| compound | space group | case | lab value | method | remark | result |
|---|---|---|---|---|---|---|
| Cd₂Au₂ScY | P4/mmm | +3% equibiaxial strain in (110) | - | DFT (r2SCAN) | - | atomic volume 21.8 Å³ per atom |
| C₂₄H₁₆S₂ | P2₁/c | external pressure of 1.5 GPa | C24H16S2 (P21/c): a = 6.148, b = 7.535 Å (single crystal, 293 K, single-crystal X-ray diffraction, on the paper's own axes) | HSE06+D3 | - | lattice constant a 5.890 Å; length of lattice vector b 7.189 Å; c 18.36 Å; volumetric mass density 1.617 g/cm3; average nearest-neighbor distance 1.200 Å; distance from carbon to the closest atom in its first coordination shell 1.082 Å |
| Fe7InN2 | Fm-3m | +1.5% biaxial strain in the (001) plane | - | MS-PBEl | doubtful | magnetization M 1.63 μB/atom |
| Hg₂Zn₃S₄Se | I-4m2 | - | - | PET-OMat-S (machine-learned potential) | without LO-TO splitting | highest phonon wavenumber at q = 0 (without LO–TO splitting) 295 cm^-1 |
| Cu₂TeI₆ | R-3 | - | - | optB88-vdW | - | atomic volume 37.5 Å³ per atom |
| Ga₂Au₂CaSr | P-3m1 | -2% uniaxial strain parallel to [0001] | - | hybrid DFT (HSE06) | - | theoretical bandgap 0.00 eV |
| SrMg4Ag5 | P4/mmm | - | - | DFT (r2SCAN) | - | bulk elastic modulus 57 GPa |
| Sb₂S₃ | R-3c | external pressure of 0.5 GPa | - | hybrid DFT (HSE06) | - | volume change -4.208 % |
| Sc3Au2Zn4 | C2/m | - | - | PBEsol+D3(BJ)-ATM | - | atomic volume 16.5 Å³ per atom |
| Ca3Zn2Ga | P-3m1 | - | - | DFT (r2SCAN) | - | atomic volume 24.4 Å³ per atom |
| Sn₂Mn₂Lu | I4/mmm | -1.5% equibiaxial strain in (100) | - | HISS | not the ground state | density of states within about 0.2 eV of the Fermi energy 0.475 states/eV per atom; highest spin moment of any atom 4.497 Bohr magnetons; energy relative to the unstrained structure 3.186 meV/atom; average of the two in-plane principal stresses (tension taken as positive) -1.498 GPa |
| SnMg₂SiN₄ | I-4 | -3% equibiaxial strain in (001) | - | DFT (PBEsol) | - | static dielectric constant κ 9.2 |
| Rh₇Zn | Fm-3m | - | - | DFT (r2SCAN) | - | Voigt–Reuss–Hill shear modulus 133.6 GPa; VRH-averaged elastic modulus E 341.9 GPa; elastic tensor component C11 383.1 GPa; elastic tensor component C12 196.5 GPa; elastic tensor component C44 169.9 GPa; Poisson's ratio (Voigt–Reuss–Hill average) 0.280 |
| PbMgBa₆O₂ | Fm-3m | - | - | DFT (r2SCAN) | - | atomic volume 33.9 Å³ per atom |
| Al₂InScN₄ | C2/m | - | - | DFT (r2SCAN) | doubtful: two programs disagree under PBEsol | harmonic average of the effective mass of holes over crystal directions 0.571 m0 |
| Sn₂Te₃ | R-3m | +3.6% biaxial strain parallel to (0001), zero out-of-plane strain | - | rev-vdW-DF2 | doubtful | energy relative to the unstrained structure 19.56 meV/atom |
| SnSiGeO₆ | P1 | +1.6% equibiaxial strain in (010) | - | DFT (r2SCAN) | - | lattice constant a 4.956 Å; length of lattice vector b 5.146 Å; c 5.848 Å; volumetric mass density 3.989 g/cm3; average nearest-neighbor distance 1.699 Å; distance from silicon to the closest atom in its first coordination shell 1.617 Å |
| In₄AgCuAu₂Te₈ | Amm2 | +3% biaxial strain parallel to (001), zero out-of-plane strain | - | DFT (r2SCAN) | - | theoretical bandgap 0.00 eV |
| HMnOBr | Pmc2₁ | with the lattice vectors of HMnOCl | - | DFT (r2SCAN) | - | highest spin moment of any atom 4.507 Bohr magnetons |
| SnAu₂Ag | Cmc2₁ | - | - | rev-vdW-DF2 | doubtful | density of states within about 0.2 eV of the Fermi energy 0.367 states/eV per atom |
| CF₄ | C2/c | - | - | PBEsol+D3(BJ) | doubtful | harmonic average of the effective mass of holes over crystal directions 8.352 m0 |
| Re₂SSeTe₂ | R3m | - | - | r2SCAN+D3(BJ) | - | volumetric mass density 9.541 g/cm3; average nearest-neighbor distance 2.531 Å; lattice constant a 3.331 Å; c 40.15 Å; ⟨dNN⟩ (Re site, 6-fold coordination) 2.585 Å |
| SbNO | I2₁2₁2₁ | -1.5% uniaxial strain parallel to [001] | - | hybrid DFT (HSE06) | - | atomic volume 20.5 Å³ per atom |
| ScTiPbN | P-3m1 | - | - | DFT (LDA) | doubtful: it includes the strain energy of another functional's geometry | formation energy -1.33 eV per atom |